Simulation summary

Formula & Space group & Theory & Remark & Formation energy per atom [eV atom⁻¹] & observed \\
\hline
Ca$_{3}$Hg$_{2}$P$_{4}$ & C2/m & r2SCAN & - & -0.80 & - \\
Cs2RbI3 & Immm & HSE06 & - & -1.74 & - \\
Ga$_{2}$AlB$_{5}$N$_{8}$ & R3m & PET-MAD-S 1.6 (machine-learned potential) & - & -0.84 & - \\
Cr$_{4}$N & Fdd2 & LDA & doubtful: it includes the strain energy of another functional's geometry & -0.28 & - \\
copper chromium disulfide & R3m & PBEsol & - & -0.55 & - \\
CsAuO & I4/mmm & HSE06 & - & -0.81 & - \\
BaSr$_{2}$LaRuZnO$_{8}$ & Amm2 & HSE06 & - & -2.41 & - \\
CoNi$_{2}$Sn$_{4}$ & R-3m & PET-OMat-S (machine-learned potential) & - & -0.13 & - \\
Ba$_{2}$Au$_{5}$Sb$_{3}$ & P-4m2 & PBEsol & - & -0.43 & - \\
AcOCl & P4/nmm & SCAN & doubtful: it includes the strain energy of another functional's geometry & -3.56 & - \\
Na$_{2}$ThP$_{2}$ & P-3m1 & PBEsol & - & -0.84 & - \\
Mo$_{2}$WPt$_{6}$Cu$_{2}$Ni & Amm2 & rev-vdW-DF2 & doubtful: it includes the strain energy of another functional's geometry & -0.26 & - \\
HfZrVS$_{6}$ & Cm & r2SCAN+D3(BJ)-ATM & doubtful: it includes the strain energy of another functional's geometry & -1.57 & - \\
AlGa$_{7}$B$_{16}$ & P6/mmm & PBEsol & - & 0.29 & - \\
Hf3SnSe8 & P2/m & r2SCAN+rVV10 & doubtful: it includes the strain energy of another functional's geometry & -1.22 & - \\
VMo & Pm-3m & vdW-DF3-opt2 & - & -0.13 & - \\
Co$_{2}$Ni$_{3}$PtSi$_{6}$ & Pm & BEEF-vdW & - & -0.44 & - \\
tungsten trioxide & Cc & N12 & doubtful & -2.11 & WO3 (P21/c): formation enthalpy -842.9 kJ/mol \\
Zr$_{2}$VSe$_{6}$ & C2/m & LDA & doubtful: it includes the strain energy of another functional's geometry & -1.04 & - \\
BaSr$_{3}$SnS$_{5}$ & Cm & PBEsol & - & -1.82 & - \\
aluminum vanadate & C2/m & PBEsol & - & -2.71 & - \\
Ag$_{10}$Te$_{4}$SeS & C2 & PET-OMAD-S (machine-learned potential) & - & 0.05 & - \\
BaMgInGa3 & P3m1 & r2SCAN & - & -0.35 & - \\
In$_{2}$ZrTe$_{3}$ & C2/m & PET-OMat-S (machine-learned potential) & - & -0.55 & - \\
Pd3Ni3Ge2Si & P-62m & N12 & doubtful: it includes the strain energy of another functional's geometry & -0.68 & - \\
Al$_{2}$B$_{3}$P$_{4}$As & R3m & OFR2 & doubtful: it includes the strain energy of another functional's geometry & -0.25 & - \\
Sr$_{5}$Zn$_{2}$ & C2/c & SG4 & doubtful: it includes the strain energy of another functional's geometry & -0.04 & - \\
Co5Ag3 & P3m1 & LDA & doubtful: it includes the strain energy of another functional's geometry & 0.37 & - \\
Hf$_{4}$Ir$_{3}$Cu & I4/mmm & optB88-vdW & - & -0.84 & - \\
X1-lanthanum oxyorthosilicate & - & PBEsol & - & -3.39 & - \\
MgY$_{3}$Ir$_{2}$RhZn$_{2}$ & Amm2 & r2SCAN & - & -0.74 & - \\
Ir4Ru5 & I4/mmm & vdW-DF2 & doubtful: it includes the strain energy of another functional's geometry & 0.16 & - \\